Calculated properties

Within r2SCAN meta-GGA, cubic Fe$_{3}$Pt (#225) is found to have a volume of 13 Å³ per atom. In the lab, Fe3Pt (Pm-3m) shows a volume of 14.49 Å³/atom (diffraction).